Computed values

Crystal & Symmetry & Case & observed & Theory & Result \\
\hline
KBe$_{2}$BO$_{3}$F$_{2}$ & No. 155 & (10$\bar{1}$0) biaxial strain, ε = -1.5% & unstrained KBe2BO3F2 (R32): optical gap = 8.45 eV (UV absorption edge) & hybrid DFT (HSE06) & calculated smallest direct gap 8.232 eV \\
In$_{2}$PdClBr$_{3}$ & No. 38 & - & - & vdW-DF3-opt1 & energy of formation -0.74 eV/atom \\
defect chalcopyrite CdAl$_{2}$Te$_{4}$ & - & - & - & PET-OMAD-S (machine-learned potential) & bulk modulus 29 GPa \\
CsSnH & No. 40 & sheared by +0.75% between the [010] and [100] axes & - & evGW@r²SCAN & calculated smallest direct gap 1.812 eV \\